| Crystal | Space group | System | Functional | Remark | Result | experiment |
|---|---|---|---|---|---|---|
| FeRuCrGe | R3m, #160 | Ga dopant on a Ge site (Ga_Ge), 1 out of 8 | PBEsol+DMFT | - | long-time d-shell moment in the paramagnet (maximum over sites) 2.204 Bohr magnetons; maximum instantaneous local moment of a d shell 2.736 Bohr magnetons | - |
| RhKCs₂F₆ | Fm3̄m, #225 | (110) facet, film thickness 12.7 Å | vdW-DF3-opt2 | doubtful: it includes the strain energy of another functional's geometry | surface energy per unit area 0.47 J/m2 | - |
| La3AgO6 | P2/m | (110) surface, 12.7 Å film | HSE06 hybrid DFT | - | electron affinity (EA) 3.87 eV | - |
| GaCo₆MgC₂ | Fm3̄m, #225 | neutral Co antisite on the Mg site (Co_Mg), 40-atom cell, chemical potentials of the pure elements | GGA-PBEsol | - | E_f 1.46 eV | - |
| barium orthovanadate | R3̄m, #166 | Pt dopant on a vanadium site (Pt_V), 1 out of 4 | HSE06 hybrid DFT | - | theoretical widest DOS gap near the Fermi level EF 2.131 eV; theoretical energy of the lowest unoccupied state relative to the highest occupied state 2.131 eV; net magnetic moment of the simulation cell (spin only) 1 Bohr magnetons; highest spin moment of any atom 0.348 Bohr magnetons | undoped Ba3V2O8 (R-3m): band gap = 3.8 eV (powder, diffuse reflectance) |
| Fe₃B₂ | P4/mbm, #127 | (101) facet, film thickness 7.5 Å | r2SCAN meta-GGA | doubtful | surface energy per unit area 3.00 J/m2 | - |
| Ca₂SbAt | R3̄m, #166 | S dopant on an At site (S_At), 1 out of 7 | GGA-PBEsol | - | energy of substitution 0.07 eV | - |
| Sn₃Pd₂Ca₃ | C2/m, #12 | (010) facet, film thickness 4.6 Å | HSE06 hybrid DFT | doubtful: it includes the strain energy of another functional's geometry | surface energy per unit area 1.00 J/m2 | - |
| Au₅Ta | Amm2, #38 | - | BEEF-vdW | doubtful: it includes the strain energy of another functional's geometry | enthalpy of formation 0.11 eV atom⁻¹ | - |
| Mn2VS4 | C2/m | - | vdW-DF-cx | doubtful: it includes the strain energy of another functional's geometry | enthalpy of formation -0.82 eV atom⁻¹ | - |
| InPb2I5 | Fmmm | neutral Pb vacancy, 32-atom cell, from the pure elements | SevenNet-0 (machine-learned potential) | - | E_f 1.09 eV | - |
| Mo2As3P | P1 | - | HSE06 hybrid DFT | doubtful: it includes the strain energy of another functional's geometry | energy of mixing ΔE_mix (reference states: MoP₂ and MoAs₂, both in space group Cmc21) 20.36 meV atom⁻¹ | - |
| PbBa₃O₅ | P4̄3m, #215 | - | MACE-MPA-0 (machine-learned potential) | - | atomic volume 22.0 Å3/atom | - |
| wurtzite AlN | P63mc | Na substituting for Al, 1 in 24 | r2SCAN meta-GGA | - | energy of substitution 7.52 eV | - |
| Zn₃Cd₃S₄Se₂ | Cm, #8 | - | GGA-PBEsol | - | Voigt–Reuss–Hill shear modulus 23.07 GPa; aggregate Young's modulus Y (VRH) 61.80 GPa; Voigt-Reuss-Hill Poisson ratio ν_VRH 0.340; polycrystalline P-wave velocity 4.369 km/s; transverse elastic wave velocity in the polycrystal 2.154 km/s; Debye temperature ΘD from the average sound velocity 253.9 K | - |
| AgAuSc | P4/nmm, #129 | (100) facet, film thickness 8.8 Å | mTASK | - | E_vac − EF 3.14 eV | - |